Computed values

α-Y / DFT (PBEsol) / cell volume per atom 31.4 Å^3/atom; vs measured: volume = 33.18 Å³/atom (diffraction)